Computed values

PET-MAD-S 1.6 (machine-learned potential) gives C15 TiCo2 (Fd-3m) (+1% biaxial strain in the (110) plane) (remark: without LO-TO splitting) a highest optical phonon frequency at Γ of 390 1/cm.

r²SCAN predicts that Zn2Ga3ScO8 (R-3m, no. 166) (remark: without LO-TO splitting) has a highest optical phonon frequency at Γ of 688 1/cm.

PBEsol predicts that Ca2La2Rh (P4/mmm, no. 123) (remark: without LO-TO splitting) has a highest optical phonon frequency at Γ of 206 1/cm.

HSEsol+SOC predicts that Ag2HgSiOTe3 (Cm, no. 8) (remark: without LO-TO splitting) has a highest optical phonon frequency at Γ of 1007 1/cm.

r²SCAN gives LaPtSn3 (I4mm, no. 107) (remark: without LO-TO splitting) a highest optical phonon frequency at Γ of 194 1/cm.

r²SCAN gives Sc2InAlN4 (P3m1, no. 156) (remark: without LO-TO splitting) a highest optical phonon frequency at Γ of 756 1/cm.

r2SCAN+D3(BJ)-ATM gives Cs2NaInH6 (Fm-3m, no. 225) (at 1.5 GPa) (remark: without LO-TO splitting) a highest optical phonon frequency at Γ of 1405 1/cm.

PBEsol gives Cu2Sb-type MnAlGe (P4/nmm) (-1% biaxial strain in the (110) plane) (remark: without LO-TO splitting) a highest optical phonon frequency at Γ of 349 1/cm.

r²SCAN gives Mg3Mn3Se4Te2 (P3m1, no. 156) (+1% (0001) biaxial strain) (remark: not the ground state; without LO-TO splitting) a highest optical phonon frequency at Γ of 304 1/cm.

r²SCAN gives NiSn (P6/mmm, no. 191) (remark: without LO-TO splitting) a highest optical phonon frequency at Γ of 253 1/cm.

r²SCAN predicts that Mg2Zn3Se2Te3 (R3m, no. 160) (remark: without LO-TO splitting) has a highest optical phonon frequency at Γ of 301 1/cm.

r²SCAN gives Pd2AuZn3 (P4/mmm, no. 123) (+1% (001) biaxial strain) (remark: without LO-TO splitting) a highest optical phonon frequency at Γ of 193 1/cm.

PBEsol gives LaYO3 (lanthanum yttrium oxide) (P3m1, no. 156) (remark: without LO-TO splitting) a highest optical phonon frequency at Γ of 492 1/cm.

r²SCAN predicts that Na2PbZnF6 (Fm-3m, no. 225) (remark: without LO-TO splitting) has a highest optical phonon frequency at Γ of 521 1/cm.

r2SCAN+D3(BJ) gives VN2S6 (R3, no. 146) (under biaxial strain of +2.25% in the (0001) plane, other dimensions fixed) (remark: without LO-TO splitting) a highest optical phonon frequency at Γ of 741 1/cm.

r²SCAN predicts that orthorhombic chromium monoboride (remark: without LO-TO splitting) has a highest optical phonon frequency at Γ of 835 1/cm.

PET-MAD-S 1.6 (machine-learned potential) predicts that ScAuAg (I4mm, no. 107) (-1% axial strain in the [110] direction) (remark: without LO-TO splitting) has a highest optical phonon frequency at Γ of 218 1/cm.

PET-OMAD-S (machine-learned potential) predicts that IrPt (R-3m, no. 166) (remark: without LO-TO splitting) has a highest optical phonon frequency at Γ of 196 1/cm.

r²SCAN predicts that AgZn2GaSe4 (I-42m, no. 121) (-1.2% axial strain in the [110] direction) (remark: without LO-TO splitting) has a highest optical phonon frequency at Γ of 251 1/cm.

SevenNet-0 (machine-learned potential) predicts that ScGaAl3As5 (Imm2, no. 44) (remark: without LO-TO splitting) has a highest optical phonon frequency at Γ of 338 1/cm.

As measured, unstrained Ge (diamond, Fd-3m) has a highest zone-centre phonon of 300.7 cm⁻¹ (single crystal, 298 K, Raman scattering). r²SCAN gives 4H-germanium (+3.6% (11-20) biaxial strain) (remark: without LO-TO splitting) a highest optical phonon frequency at Γ of 282 1/cm.

r²SCAN predicts that CsAlSe3 (Cc, no. 9) (-0.8% (001) biaxial strain) (remark: without LO-TO splitting) has a highest optical phonon frequency at Γ of 406 1/cm.

Measurements on Cu3N (cubic anti-ReO3, Pm-3m) find a highest zone-centre phonon of 629.1 cm⁻¹ (film, FTIR reflectivity and transmissivity). r²SCAN gives anti-ReO3 cuprous nitride (+3% axial strain in the [111] direction) (remark: without LO-TO splitting) a highest optical phonon frequency at Γ of 673 1/cm.

rVV10 predicts that TaZr2S6 (P-3m1, no. 164) (lattice fixed to that of TaZr2Se6) (remark: without LO-TO splitting) has a highest optical phonon frequency at Γ of 322 1/cm.

LDA+U gives SrV2PdO8 (P-3) (remark: without LO-TO splitting) a highest optical phonon frequency at Γ of 954 1/cm.

PBEsol predicts that GeCu2O4 (Fddd) (remark: doubtful: it relaxed to a cell whose proportions differ from the given one's by over 8%; without LO-TO splitting) has a highest optical phonon frequency at Γ of 728 1/cm.

r²SCAN predicts that Sr2ZrO4 (Pbam) (remark: without LO-TO splitting) has a highest optical phonon frequency at Γ of 631 1/cm.

PET-OMat-S (machine-learned potential) predicts that RuNi3Ge2 (P4mm) (remark: without LO-TO splitting) has a highest optical phonon frequency at Γ of 304 1/cm.

PBEsol predicts that Hf2Cr3Mn (R-3m, no. 166) (+2.4% axial strain in the [11-20] direction) (remark: without LO-TO splitting) has a highest optical phonon frequency at Γ of 356 1/cm.

HSE06 predicts that ordered Sn0.5Ge0.5 (P-3m1, no. 164) (at 4 GPa) (remark: without LO-TO splitting) has a highest optical phonon frequency at Γ of 261 1/cm.

PBEsol gives CsKAg2ZrS4 (P2, no. 3) (-1.2% (010) biaxial strain) (remark: without LO-TO splitting) a highest optical phonon frequency at Γ of 375 1/cm.

r²SCAN predicts that Mg3GeO (Pm-3m, no. 221) (remark: without LO-TO splitting) has a highest optical phonon frequency at Γ of 430 1/cm.